Calculated properties

## orthorhombic InAl2P2Sb (Imm2)
hybrid DFT (HSE06) results
calculated widest gap near the Fermi level: 1.177 eV
calculated gap between filled and empty levels: 1.177 eV

## orthorhombic ordered Sn0.125Si0.875C (Fmm2), Ge-on-Si substitution (GeSi) (site 1 of 3), 1 in 14
hybrid DFT (HSE06) results
calculated widest gap near the Fermi level: 2.124 eV
calculated gap between filled and empty levels: 2.124 eV

## Ga4P3As (Cmc21), neutral As-on-P antisite (site 1 of 2), 32-atom cell
r2SCAN+rVV10 results
calculated widest gap near the Fermi level: 1.470 eV
calculated gap between filled and empty levels: 1.470 eV
expt.: GaP0.75As0.25 (alloy, F-43m): band gap 2.12 eV (300 K, indirect, single-crystal epitaxial film, optical measurement)

## orthorhombic RbKS (Pnma), Cs-on-Rb substitution (CsRb), 1 in 8
r2SCAN+D3(BJ)-ATM results
calculated widest gap near the Fermi level: 2.955 eV
calculated gap between filled and empty levels: 2.955 eV

## RbCaF3 (P4/mbm), K substituting for Rb, 1 in 6
HISS+SOC results
calculated widest gap near the Fermi level: 9.880 eV
calculated gap between filled and empty levels: 9.880 eV
expt.: undoped RbCaF3 (perovskite, Pm-3m): band gap 10.8 eV (impurity luminescence excitation spectrum)

## MnSbS2Cl (Pnma), Te substituting for S (5-fold site), 1 in 16
DFT-PBEsol results
remark: not the ground state
calculated widest gap near the Fermi level: 0.395 eV
calculated gap between filled and empty levels: 0.395 eV

## Pb4S2SeTe (C2)
TM results
calculated widest gap near the Fermi level: 0.510 eV
calculated gap between filled and empty levels: 0.510 eV

## Ca2SeTe (P4/mmm), neutral Te-on-Se antisite, 32-atom cell
DD-RSH-CAM results
calculated widest gap near the Fermi level: 2.958 eV
calculated gap between filled and empty levels: 2.958 eV

## Hf2Sn2S5Se3 (Pm), Te substituting for S (site 3 of 5), 10% Te
revPBE0 results
calculated widest gap near the Fermi level: 1.558 eV
calculated gap between filled and empty levels: 1.558 eV

## monoclinic AgCd2GaS2Se2 (Pm), neutral vacancy on the Cd sublattice (VCd) (site 2 of 2), 32-atom cell
hybrid DFT (HSE06) results
calculated widest gap near the Fermi level: 0.569 eV
calculated gap between filled and empty levels: 0.123 eV

## I (C2), neutral I vacancy (site 1 of 4), 24-atom cell
DFT (LDA) results
calculated widest gap near the Fermi level: 0.201 eV
calculated gap between filled and empty levels: 0.000 eV
expt.: undoped I (phase not stated): band gap 1.3 eV (approximate)

## hexagonal CsCdBr3
DSH results
calculated widest gap near the Fermi level: 5.817 eV
calculated gap between filled and empty levels: 5.817 eV
expt.: optical gap 4.1 eV (experimental value quoted from earlier work)

## monoclinic In4Al2P5As (Cm), Si-on-P substitution (SiP) (site 3 of 5), 1 in 15
hybrid DFT (HSE06) results
calculated widest gap near the Fermi level: 1.657 eV
calculated gap between filled and empty levels: 0.000 eV

## monoclinic RbCuCl3 (C2/c), neutral H interstitial defect (H_{i}), 40-atom cell
sX-LDA results
remark: doubtful
calculated widest gap near the Fermi level: 1.482 eV
calculated gap between filled and empty levels: 1.482 eV
net spin moment of the cell: 5 μB
largest spin moment on one atom: 0.785 μB

## FeZrBr6 (C2/m), Cr substituting for Fe, 1 in 4
r2SCAN0 results
remark: doubtful
calculated widest gap near the Fermi level: 1.910 eV

## orthorhombic FrRbMnF5 (Pmmm), O-on-F substitution (OF) (5-fold site), 1 in 20
r2SCAN0 results
calculated widest gap near the Fermi level: 4.502 eV
calculated gap between filled and empty levels: 4.502 eV
net spin moment of the cell: 1 μB
largest spin moment on one atom: 3.506 μB